Simulation summary

- MgZn2O3 (C2/m), -1.5% biaxial strain in the (001) plane: GGA-PBEsol electron effective mass 0.24 m_e
- SnSSe, 2D sheet: revPBE electron affinity 5.26 eV
- B20 CoSi (P213), +1% biaxial strain in the (111) plane: GGA-PBE (remark: without LO-TO splitting) highest zone-center phonon 421 cm-1 [experiment: unstrained CoSi (B20 cubic, P213): highest zone-centre phonon 423.4 cm⁻¹ (single crystal, 40 K, inelastic neutron scattering)]
- SnZr2Pb3O9 (Amm2): SevenNet-l3i5 (machine-learned potential) (remark: without LO-TO splitting) highest zone-center phonon 711 cm-1
- SnMnAg2S4 (I-42m): revPBE (remark: doubtful) density of states within about 0.2 eV of the Fermi level 0.066 states/eV per atom, spin polarisation near the Fermi level 19.62 %
- AlIrRuTi (P4mm), (110)-plane biaxial strain: +2.4%: r²SCAN volume 14.5 Å³/atom
- Fe3Mn (P2/m): MEAM (force field) bulk modulus 160 GPa
- Al7PAs6 (Imm2), +1% biaxial strain in the (001) plane: r²SCAN calculated smallest direct gap 1.795 eV
- Nb2CN (I4/mmm): r²SCAN volume 11.0 Å³/atom
- Ga2YN3 (P3m1), using the InGa2N3 cell parameters: GGA-PBE mean distance to the nearest neighbour 1.981 Å, mean distance from the Y site to its 4 nearest neighbours 2.166 Å
- Zr3CaSr2O9 (P4/mmm), pressure: 4.5 GPa: r²SCAN volume 13.8 Å³/atom
- InGa2P3 (P3m1): HSE06@PBE calculated band gap 1.79 eV